DFT results

Measurements on MgSiN2 (Pna21) find a shear modulus of 113 GPa (powder) and a Young's modulus of 281 GPa (powder). With r2SCAN+D3(BJ)-ATM, we obtain for MgSiN2 (P3m1) a G_VRH of 91.58 GPa, a Hill-averaged Young's modulus of 232.5 GPa, a single-crystal elastic constant C11 of 323.9 GPa, a single-crystal elastic constant C12 of 114.3 GPa, a single-crystal elastic constant C13 of 72.37 GPa and a single-crystal elastic constant C33 of 345.3 GPa. Calculations on CdMgZn2S3Se (Cm) with PET-OMAD-S (machine-learned potential) yield a G_VRH of 22.70 GPa, a Hill-averaged Young's modulus of 60.81 GPa, a highest Γ-point phonon frequency of the simulation cell of 344.7 cm-1, an enthalpy of mixing ΔH_mix from the R3m end members CdZn3S3Se and CdMg3S3Se of 4.632 meV/atom, a νH of 0.339 and a polycrystalline longitudinal sound velocity of 4.737 km s⁻¹. With MACE-MPA-0 (machine-learned potential), we obtain for ordered AlAs0.75P0.25 (No. 215) a G_VRH of 38.31 GPa, a Hill-averaged Young's modulus of 100.4 GPa, a highest Γ-point phonon frequency of the simulation cell of 368.6 cm-1, an enthalpy of mixing ΔH_mix from the F-43m end members AlAs and AlP of 5.779 meV/atom, a νH of 0.311 and a calculated Vickers hardness (empirical relation) of 5.785 GPa. Calculations on PdNi (No. 187) with PET-OMat-S (machine-learned potential) yield a G_VRH of 55.04 GPa, a Hill-averaged Young's modulus of 149.7 GPa, a single-crystal elastic constant C11 of 258.7 GPa, a single-crystal elastic constant C12 of 142.6 GPa, a single-crystal elastic constant C13 of 130.2 GPa and a single-crystal elastic constant C33 of 286.3 GPa. Calculations on ordered InAs0.5P0.5 (No. 115) with PBE+D3(BJ) yield a G_VRH of 28.00 GPa, a νH of 0.296, a polycrystalline longitudinal sound velocity of 4.329 km s⁻¹, a polycrystalline shear wave velocity of 2.330 km s⁻¹ and a Debye temperature ΘD from the average sound velocity of 258.1 K. Calculations on In8Te2Se5S (No. 6) with MACE-MPA-0+D3(BJ) (machine-learned potential) yield a G_VRH of 13.57 GPa, a Hill-averaged Young's modulus of 34.49 GPa and a νH of 0.271. With SevenNet-0 (machine-learned potential), we obtain for TiWMoNi (No. 216) a G_VRH of 47.06 GPa, a Hill-averaged Young's modulus of 131.8 GPa, a single-crystal elastic constant C11 of 254.8 GPa, a single-crystal elastic constant C12 of 202.8 GPa, a single-crystal elastic constant C44 of 70.00 GPa and a νH of 0.400. Calculations on CsPbBr2Cl (No. 123) with PET-OMAD-S (machine-learned potential) yield a G_VRH of 7.70 GPa, a Hill-averaged Young's modulus of 20.67 GPa, a highest Γ-point phonon frequency of the simulation cell of 132.2 cm-1, a νH of 0.343, a polycrystalline longitudinal sound velocity of 2.648 km s⁻¹ and a polycrystalline shear wave velocity of 1.296 km s⁻¹. Calculations on Cd5S4Te (R3m) with MACE-MPA-0 (machine-learned potential) yield a G_VRH of 13.38 GPa, a Hill-averaged Young's modulus of 36.53 GPa, a single-crystal elastic constant C11 of 67.03 GPa, a single-crystal elastic constant C12 of 34.72 GPa, a single-crystal elastic constant C13 of 31.72 GPa and a single-crystal elastic constant C33 of 76.07 GPa. Calculations on CsLaSi4 (C2221) with PET-MAD-S 1.6 (machine-learned potential) yield a G_VRH of 20.80 GPa, a Hill-averaged Young's modulus of 55.36 GPa and a νH of 0.331. With PET-OMat-S (machine-learned potential), we obtain for AuNiSb2 (No. 164) a G_VRH of 29.56 GPa, a Hill-averaged Young's modulus of 80.14 GPa, a single-crystal elastic constant C11 of 133.7 GPa, a single-crystal elastic constant C12 of 68.50 GPa, a single-crystal elastic constant C13 of 66.86 GPa and a single-crystal elastic constant C33 of 162.1 GPa. With PET-MAD-S 1.6 (machine-learned potential), we obtain for Ta2WMo2 (No. 12) a G_VRH of 78.63 GPa and a Hill-averaged Young's modulus of 206.6 GPa.